Simulation summary

* CaZr₂O₂N₂ in R3̄m, #166: HSE calculated least direct gap 3.01 eV
* Cs₂CuP in Cmcm, #63: HSE calculated least direct gap 1.83 eV, calculated band gap with spin-orbit coupling 1.63 eV
* YMgScS4 in Imma: HSE calculated least direct gap 2.68 eV
* Y₂CS in P6₃/mmc, #194: HSE calculated least direct gap 0.88 eV, density 4.85 g/cm³, energy above competing phases 13 meV/atom
* AlTaSiO6 in P42nm: HSE calculated least direct gap 4.16 eV, density 6.52 g/cm³, energy above competing phases 125 meV/atom
* SrSnSe₂ in R3̄m, #166: HSE calculated least direct gap 1.61 eV, calculated band gap with spin-orbit coupling 1.55 eV
* NaTaWSi₄O₁₄ in Pc, #7: HSE calculated least direct gap 4.43 eV
* SrLaCuS₃ in Pnma, #62: HSE calculated least direct gap 2.03 eV, calculated band gap with spin-orbit coupling 2.03 eV, density 4.77 g/cm³, energy above competing phases -19 meV/atom [measured: SrLaCuS3 (alloy, Pnma): band gap 1.86 eV (diffuse reflectance)]
* rubidium metaphosphate in P2₁/c, #14: HSE calculated least direct gap 7.30 eV
* LaYO₂Te in I4mm, #107: r²SCAN calculated least direct gap 2.73 eV
* 2H-NbS2 in P63/mmc: r2SCAN+rVV10 calculated least direct gap 0.28 eV
* Ca₄GeSe₅ in I4, #79: HSE calculated least direct gap 2.97 eV, calculated band gap with spin-orbit coupling 2.78 eV
* Cs₂BaPbF₆ in P2₁/c, #14: r²SCAN calculated least direct gap 5.46 eV
* Cs₃Hf₃Ge₃TaO₁₆ in R3m, #160: r2SCANh calculated least direct gap 5.39 eV, density 4.78 g/cm³, energy above competing phases 19 meV/atom
* CsCuS₂ in Cmcm, #63: HSE calculated least direct gap 2.13 eV
* LiNbIrGa in F4̄3m, #216: HSE calculated least direct gap 1.73 eV, calculated band gap with spin-orbit coupling 1.02 eV
* CdZn₂TeIBr₃ in C222₁, #20: HSE calculated least direct gap 2.72 eV
* BaSnSeS₂ in Pnma, #62: HSE06+D3 calculated least direct gap 1.69 eV, calculated band gap with spin-orbit coupling 1.46 eV, density 5.46 g/cm³, energy above competing phases 1 meV/atom
* wurtzite-derived magnesium germanium nitride: r²SCAN calculated least direct gap 3.35 eV [measured: MgGeN2 (Pna21): band gap 4.28 eV (film, optical transmittance)]
* ThSiC₂ in I4̄2d, #122: HSE calculated least direct gap 0.91 eV
* Ag₂ZnGeTe₄ in I4̄, #82: HSE calculated least direct gap 0.90 eV
* Zn₃P₄S in Pna2₁, #33: r2SCANh calculated least direct gap 1.83 eV, density 3.66 g/cm³, energy above competing phases 110 meV/atom
* AgScS₂ in I4₁md, #109: r2SCAN+rVV10 calculated least direct gap 1.66 eV
* Sc₂HfO₅ in C2/m, #12: HSE calculated least direct gap 5.78 eV, calculated band gap with spin-orbit coupling 5.38 eV